DFT results

- Li2CdGeO4 (I-4, tetragonal): r2SCAN volume 11.9 Å³ per atom; vs expt.: Li2CdGeO4 (Pmn21): volume 11.65 Å³/atom (diffraction)
- ordered K1.5Na1.5Sb (P2_1/m, monoclinic): r2SCAN+rVV10 volume 34.9 Å³ per atom
- InGa3TeSe3 (R3m, rhombohedral): r2SCAN+rVV10 volume 27.2 Å³ per atom
- TcRu2RhB6 (P3m1, trigonal): r2SCAN volume 9.4 Å³ per atom